Within r2SCAN, Zr₂AlN MAX phase is found to have a mean atomic volume of 16.4 Å³/atom. hexagonal ZrCuSb [P6₃/mmc, No. 194] was studied in r2SCAN, where its mean atomic volume equals 19.1 Å³/atom. Within optB86b-vdW, orthorhombic BiHg₂F₅ [Amm2, No. 38] is found to have a mean atomic volume of 17.2 Å³/atom. Li2Al [Cmcm] was studied in r2SCAN+rVV10, where its mean atomic volume equals 16.5 Å³/atom. orthorhombic Na₂InSn [Pmmm, No. 47] was studied in r2SCAN+rVV10, where its enthalpy of formation equals -0.19 eV/atom. orthorhombic ScRu₂Si₂ [Pbcm, No. 57] (treated as non-magnetic) was studied in r2SCAN, where its D_calc equals 6.91 g/cm³, its cohesive energy equals 6.04 eV/atom and its total density of states (TDOS) at E_F equals 0.65 per eV per atom. monoclinic Be₂Al₂S₅ [C2, No. 5] was studied in r2SCAN (remark: without LO-TO splitting), where its highest optical phonon frequency at Γ equals 589 1/cm. delta-Y2S3 [P21/m] was studied in r2SCAN, where its DOS effective mass of electrons m_de equals 0.88 m_e, its lightest principal electron mass equals 0.40 m_e, its electron effective mass in the heaviest direction equals 3.82 m_e, its interband spacing to the next-higher band at the electron band edge equals 0.23 eV, its density of states effective mass of holes m_dh equals 1.19 m_e and its smallest principal effective mass of holes equals 0.99 m_e. hexagonal Mg₂CrB₆ [P6/mmm, No. 191] was studied in r2SCAN, where its width of the spectral range with hyperbolic behavior equals 0.00 eV, its C* equals 1, its CIELAB L* equals 72, its a* (CIE 1976 L*a*b*) equals 1, its b* color value (+ yellow, − blue) equals 1 and its lowest plasma energy E_p over electric-field directions equals 1.68 eV. Within r2SCAN+rVV10, hexagonal lithium zinc phosphide [P6₃mc, No. 186] is found to have a net magnetization of 0.00 Bohr magnetons per atom. Within r2SCAN+rVV10, Ba3H2Cl4 [P21/m] is found to have an enthalpy of formation of -2.18 eV/atom. In experiments on CaC6 (R-3m), the electron–phonon coupling constant is 0.71 (by McMillan's formula, McMillan formula). hexagonal CaC₆ [P6/mmm, No. 191] was studied in linear response in r2SCAN, where its r2SCAN electron-phonon coupling strength equals 1.07. Within PBEsol, quasi-harmonic to first order, Zr5Sb4 [P63/mcm] is found to have a linear thermal expansivity α averaged from 300 K to 1000 K using the PBEsol functional of 10.8 ppm/°C, a mean linear thermal expansivity at 300 K calculated with the PBEsol functional of 10.3 ppm/°C, a mode-averaged Grüneisen parameter at 300 K calculated with the PBEsol functional of 1.93 and an α_V B_T (300 K, PBEsol) of 3.61 MPa/K. Within PBEsol, for the best-conducting or the mean polarisation, CaCdSn2 [P4/mmm] (wavelength: 532, thickness: 10) is found to have an energy of the lowest-lying plasmon mode for the most conducting or the mean polarization of 11.93 eV. monoclinic LuTeCl [P2₁/m, No. 11] was studied in PBE, of the electrons alone, where its optical index n equals 2.103 and its optical anisotropy Δn equals 0.614. Within r2SCAN, orthorhombic YPaOs₂Ge₄ [Immm, No. 71] (remark: the magnetic order is undecided) is found to have a net magnetization of 0.00 Bohr magnetons per atom. tetragonal Au₂BrCl [P4₂cm, No. 101] was studied in HSE06, where its calculated smallest direct band-gap energy E_g,dir equals 2.69 eV. triclinic niobium trisulfide was studied in r2SCAN+rVV10, where its largest principal effective mass of holes equals 10.52 m_e, its splitting between the top two valence bands at the VBM equals 0.61 eV, its smallest splitting between the lowest and next conduction bands near the conduction band minimum equals 0.03 eV, its smallest energy separation to the next band among states near the valence band maximum equals 0.04 eV and its electron effective mass averaged in the layer plane equals 0.43 m_e. Within r2SCAN, cubic Pd₁₅Al₁₆ [Fm3̄m, No. 225] is found to have a D_calc of 7.49 g/cm³, an energy relative to competing phases of 41 meV atom⁻¹, a cohesive energy of 4.70 eV/atom and a total density of states (TDOS) at E_F of 0.30 per eV per atom. Within PBEsol, rhombohedral PtRhO₂ [R3̄m, No. 166] is found to have a calculated E_gap of 0.00 eV. Within r2SCAN+rVV10, rhombohedral Bi₂GeSe₄ [R3m, No. 160] is found to have a D_calc of 7.01 g/cm³, an energy relative to competing phases of 47 meV atom⁻¹ and a cohesive energy of 3.19 eV/atom. orthorhombic Y₃Si₂C₂ [Cmmm, No. 65] was studied in r2SCAN, where its solar absorptance α_s (flat surface) equals 54 %, its negative of the ratio of the real to the imaginary part of the permittivity at 633 nm equals 0.00, its R at 633 nm equals 43 %, its daylight transmittance at a film thickness of 10 nm equals 35 % and its absolute reflectance anisotropy between polarizations at 633 nm equals 5 points. Within r2SCAN, monoclinic Rb₂PoO₃ [P2₁/c, No. 14] (temperature: 300) is found to have a lattice thermal conductivity along the most conductive direction at 300 K (BTE, r2SCAN) of 1.06 W/(m·K), a lattice contribution to the thermal conductivity at 300 K (directional average, single isotope per element, r2SCAN + BTE) of 0.94 W/(m·K), a Γ_4ph/Γ_total of heat-carrying phonons at 300 K (r2SCAN, BTE) of 13 %, a r2SCAN BTE mean free path Λ_50 at 50% thermal conductivity accumulation at 300 K of 14.3 nm, a lattice thermal conductivity along the a axis at 300 K from the Boltzmann transport equation with r2SCAN of 0.82 W/(m·K) and a r2SCAN lattice thermal conductivity κ_L in the b direction at 300 K from the phonon Boltzmann equation of 1.00 W/(m·K). monoclinic NaNbWO₆ [Cm, No. 8] (treated as non-magnetic) was studied in r2SCAN, where its D_calc equals 5.35 g/cm³ and its cohesive energy equals 6.14 eV/atom. tetragonal LaRePO [P4/nmm, No. 129] was studied in PBEsol, where its electron-phonon-coupling-weighted log-average phonon energy equals 11.4 meV, its clean-limit London penetration depth equals 70 nm, its ξ_clean equals 93 nm, its superconducting gap anisotropy on the Fermi surface equals 100 % and its λ⟨ω²⟩ equals 213 meV². rhombohedral Ba₇Be₂O₆Te₃ [R3̄m, No. 166] (gap: HSE06, wavelength: 589, thickness: 500) was studied in r2SCAN with spin-orbit coupling, by independent particles and with the shift to HSE06's gap, where its polarization-dependent absorption edge shift including spin-orbit effects equals 0.00 eV, its linear absorption coefficient at a wavelength of 589 nm including spin-orbit effects equals 0.00 per μm, its maximum theoretical photovoltaic efficiency of a 500 nm thick absorber layer including spin-orbit coupling equals 1.8 %, its independent-particle electronic dielectric constant ε_∞ with SOC equals 4.25 and its V_d (with SOC) equals 12.2. When MgF2 (P42/mnm) is measured, the highest zone-centre phonon is 515 cm⁻¹ (polarized Raman scattering at room temperature). Within PBEsol, harmonic, trigonal magnesium fluoride [P3̄1m, No. 162] is found to have a PBEsol frequency of the lowest zone-center optical mode (imaginary given as negative) of 156 1/cm, a highest Γ-point phonon frequency without LO-TO splitting (PBEsol) of 459 1/cm, a minimum phonon wavenumber over wave vectors that double the unit cell (DFT-PBEsol, negative when imaginary) of 112 1/cm, a GGA-PBEsol frequency of the leading phonon instability (negative, 0 if absent) of 0 1/cm, a PBEsol highest phonon frequency ω_max of 603 1/cm and a ⟨ω_ph⟩ from PBEsol of 315 1/cm. tetragonal Sc₃WC₄ [I4/mmm, No. 139] was studied in phonons alone in PBEsol, at 300 K, where its 300 K mean free path of conduction electrons equals 7.8 nm. Within r2SCAN, schafarzikite-type MnSb₂O₄ is found to have an electron effective mass m* of 1.71 m_e. Within r2SCAN+rVV10, monoclinic niobium oxytriiodide [C2, No. 5] is found to have a D_calc of 5.19 g/cm³, an energy relative to competing phases of 1 meV atom⁻¹ and a cohesive energy of 4.00 eV/atom. Rb2KAu3Sb2 [R-3m] was studied in HSE06, where its calculated E_gap equals 1.55 eV. Within HSE06, monoclinic Cs₃ReN₃ [C2/m, No. 12] is found to have a calculated smallest direct band-gap energy E_g,dir of 2.06 eV.